DFT results

With LAK, we obtain for B1 CaO a bulk modulus of 116 GPa. Experiment gives it a bulk modulus of 112.5 GPa (rock salt, 298 K, adiabatic, from single-crystal elastic constants, ultrasonic pulse).

Calculations on spinel Ge3N4 with AM05 yield a bulk modulus of 233 GPa. In experiments on it, the bulk modulus is 254 GPa (room-temperature compression curve).

Calculations on bixbyite Y2O3 with r2SCANh yield a bulk modulus of 152 GPa. In experiments on Y2O3 (Ia-3), the bulk modulus is 146 GPa (powder, equation of state).

With MS2, we obtain for cubic KTaO3 a bulk modulus of 209 GPa. In the lab, it shows a bulk modulus of 230 GPa.